Measurements on Ru1 Ti1 (Pm-3m) find a volume of 14.47 Å³/atom (diffraction). DFT (LDA) gives Ru1 Ti1 [R-3m] a cell volume per atom of 14 Å³ per atom. PET-OMat-S (machine-learned potential) gives La4SnGe3 [Cm] (-2% biaxial strain in the (010) plane) a cell volume per atom of 28 Å³ per atom. PET-OMAD-S (machine-learned potential) predicts that Mo1 Si1 V2 [P42/mmc] has a cell volume per atom of 13 Å³ per atom. r2SCAN+rVV10 predicts that Cu1 S1 Se2 Sn1 Y1 [Cc] has a cell volume per atom of 23 Å³ per atom. hybrid DFT (HSE06) predicts that Ir1 Rh3 [Pm-3m] has a cell volume per atom of 14 Å³ per atom. HSEsol predicts that Ni5 Ta1 [F-43m] (uniaxial strain ε = +1.2% along [111]) has a cell volume per atom of 11 Å³ per atom. AM05 predicts that Ga2 La1 Pt2 Sr1 [P-3m1] has a cell volume per atom of 23 Å³ per atom. MACE-MPA-0 (machine-learned potential) predicts that BaIrSiO6 [P312] has a cell volume per atom of 14 Å³ per atom. PET-MAD-S 1.6 (machine-learned potential) predicts that BaPdSn3 [Fmm2] has a cell volume per atom of 27 Å³ per atom. DFT-PBEsol gives Au1 Ti1 W1 [P-3m1] a cell volume per atom of 16 Å³ per atom. TM predicts that IrPd [P-6m2] has a cell volume per atom of 14 Å³ per atom. DFT (r2SCAN) gives Ga1 Ru1 Ti1 [P-62m] a cell volume per atom of 15 Å³ per atom. DFT (r2SCAN) gives Bi1 Lu1 O6 Sr2 [C2/m] a cell volume per atom of 15 Å³ per atom. hybrid DFT (HSE06) gives Ag2 Ge1 Mg1 Se4 [I-4] a cell volume per atom of 26 Å³ per atom. hybrid DFT (HSE06) predicts that Ge1 Si1 Sn1 [P3m1] (under biaxial strain of -2% in the (0001) plane) has a cell volume per atom of 25 Å³ per atom. Experiment gives FeB2 (P6/mmm) at ambient pressure a volume of 8.12 Å³/atom (diffraction). PET-OMAD-S (machine-learned potential) predicts that iron diboride [Pnma] (under 5 GPa pressure) has a cell volume per atom of 7 Å³ per atom. HSE03 gives Cr2 V1 [Fd-3m] a cell volume per atom of 12 Å³ per atom. vdW-DF-C09 predicts that Br4 Cl2 Te1 Tl2 [I4/m] has a cell volume per atom of 30 Å³ per atom. MS0 gives Cr3 V2 [I4/mmm] a cell volume per atom of 12 Å³ per atom. HSE06+D3(BJ) gives ZrMoS4 [Cm] a cell volume per atom of 18 Å³ per atom. PET-OMAD-S (machine-learned potential) predicts that ordered Mg0.2Hg0.8S [R3m] has a cell volume per atom of 25 Å³ per atom. SevenNet-l3i5 (machine-learned potential) predicts that Li4AgAu3Se4 [C2/m] has a cell volume per atom of 22 Å³ per atom. hybrid DFT (HSE06) predicts that Pb7 Sn3 [C2/m] (under biaxial strain of -1% in the (001) plane) has a cell volume per atom of 30 Å³ per atom. DFT-PBEsol gives Mo1 N1 Ti1 [P4/mmm] a cell volume per atom of 12 Å³ per atom. SevenNet-l3i5 (machine-learned potential) predicts that Hf2 N4 Ti1 Zr1 [Pmmm] has a cell volume per atom of 11 Å³ per atom. DFT (r2SCAN) predicts that H6 Ir1 Pb1 Rb1 [P3m1] has a cell volume per atom of 14 Å³ per atom. TM predicts that KGaSnS4 [I-4] (-1.5% biaxial strain in the (001) plane) has a cell volume per atom of 26 Å³ per atom. DFT (LDA) gives O4 Pb1 Sr3 [Amm2] a cell volume per atom of 17 Å³ per atom. optPBE-vdW gives Ge1 Hf1 Pd1 Si1 [Pmn21] a cell volume per atom of 18 Å³ per atom. hybrid DFT (HSE06) gives L12 trinickel silicide (uniaxial strain ε = +2% along [110]) a cell volume per atom of 10 Å³ per atom. DFT-PBEsol gives Mg3HgTe4 [P-43m] a cell volume per atom of 34 Å³ per atom. hybrid DFT (HSE06) gives F6 Ga1 Y1 [Fm-3m] a cell volume per atom of 17 Å³ per atom.